Simulation summary

B20 manganese monosilicide by PBE+D3 → a-axis lattice constant 4.472 Å; vs lab value: a = 4.558 Å (cubic B20, X-ray diffraction)